First-principles data

| Crystal | Space group | System | Theory | Remark | Result | experiment |
|---|---|---|---|---|---|---|
| O6 Si2 Sn1 Zn1 | #15 | (0 0 1)-oriented surface, film thickness 10.2 Å | r2SCAN meta-GGA | - | surface formation energy 0.6 J m-2 | - |
| Ga1 N1 | - | (001) film, ca. 8 Å thick | RPBE | - | ionization potential 4.5 eV | - |
| ordered Zr0.5Ti0.5Si | #26 | (0 1 0)-oriented surface, film thickness 15.5 Å | PET-MAD-S 1.6 (machine-learned potential) | - | surface formation energy 2.4 J m-2 | - |
| ordered Mg0.5Cd0.5Se | #160 | (11-20)-oriented surface, film thickness 8.6 Å | HSE06@PBE | - | calculated band gap 2.8 eV | - |
| Na2PtH6 | Fm-3m | (110) surface, 10.2 Å film | PBE0@PBE | - | calculated band gap 5.4 eV | - |
| TlInS2-II | - | (11-20)-oriented surface, film thickness 7.7 Å | r2SCAN meta-GGA | doubtful: it includes the strain energy of another functional's geometry | surface formation energy 0.3 J m-2 | - |
| Hf1 Se6 Zr2 | #148 | sheet, number of layers: 2 | PBE+D3(BJ) | - | mh* (harmonic average over directions) 0.177 m_0 | - |
| wurtzite AlN | P63mc | neutral N interstitial, 48-atom cell | r2SCAN+D4 | - | net spin magnetisation per cell 1 μ_B; largest atomic spin magnetic moment 0.299 μ_B | - |
| pyrite-type RuTe2 | - | (0 0 1)-oriented surface, film thickness 12.9 Å | GGA-PBEsol | - | conduction band minimum below the vacuum level 4.6 eV | - |
| NiAs-type SnCu | P63/mmc | neutral Cu vacancy, 32-atom cell, Cu-rich | DFT-LDA | - | energy of formation 0.6 eV | - |
| N8 Ta1 W7 | #6 | - | GGA-PBEsol | - | DOS near EF (about ±0.4 eV) 0.467 states/eV per atom | - |
| Pb7 S6 Se1 | #12 | (1 1 0)-oriented surface, film thickness 8.3 Å | r2SCAN+rVV10 | - | ionization potential 4.9 eV | - |
| TaC | - | (001) film, about 13 Å thick | GGA-PBE | - | WF 3.6 eV | - |
| Ag1 F2 Li1 | #194 | (11-20)-oriented surface, film thickness 7.3 Å | GGA-PBEsol | - | conduction band minimum below the vacuum level 4.5 eV | - |
| demicheleite-(I) (BiSI) | Pnma | - | r2SCAN+D3(BJ) | - | ρ_calc 6.551 g cm⁻³; mean nearest-neighbour distance 2.799 angstrom; a 8.601 angstrom; unit-cell edge length b 4.173 angstrom; lattice constant c 10.39 angstrom; avg. distance from I to its 2 NNs 3.207 angstrom | density 6.87 g/cm³ (298 K, X-ray), a = 8.46, b = 4.14, c = 10.15 Å (diffraction, on the paper's own axes) |
| ordered GaP0.5Sb0.5 | #160 | neutral H interstitial, 28 atoms per supercell, pure elements as reference | r2SCAN+SOC | doubtful: it includes the strain energy of another functional's geometry | energy of formation 1.1 eV | - |
| Hf3 S9 Se1 Zr2 | #8 | substitutional P impurity at the S site (site 4 of 9), 1 in every 18 substituted | MACE-MPA-0+D3(BJ) (machine-learned potential) | - | substitutional energy 2.3 eV | - |
| Al4 Ga3 In1 N8 | #6 | neutral vacant Al site (site 1 of 4), 32 atoms per supercell, pure elements as reference | GGA-PBEsol | - | energy of formation 9.0 eV | - |
| As1 Ga1 In1 P1 | #21 | neutral P antisite on the As site, -2.4% biaxial epitaxial strain on (110) (ordered-phase indexing), 32-atom simulation cell, elemental phases as reference | r2SCAN meta-GGA | doubtful: it includes the strain energy of another functional's geometry | energy of formation 0.0 eV | - |
| MoN | P31c | neutral O interstitial, 48-atom cell, N-rich | r2SCAN meta-GGA | - | energy of formation 3.3 eV | - |
| Mg5ZnO6 | Cmmm | (010) surface, 19.0 Å film | HSE06 hybrid DFT | - | conduction band minimum below the vacuum level 1.5 eV | - |
| fcc Co | - | (1 1 0)-oriented surface, film thickness 4.9 Å | GGA-PBE | - | WF 3.4 eV | Co (fcc, Fm-3m): work function 5 eV |
| PbMnCl2I2 | P2/m | - | MACE-MPA-0+D3(BJ) (machine-learned potential) | - | mean atomic volume 32 A^3/atom | - |
| Pb2 Se2 Sn1 Te1 | #12 | substitutional Al impurity at the Sn site, 1 in every 5 substituted | GGA-PBEsol | - | a 7.489 angstrom; unit-cell edge length b 13.05 angstrom; lattice constant c 4.318 angstrom; average nearest-neighbor distance at the 6-coordinate dopant site 2.728 angstrom; ΔV/V (per-atom volumes) -1.404 % | - |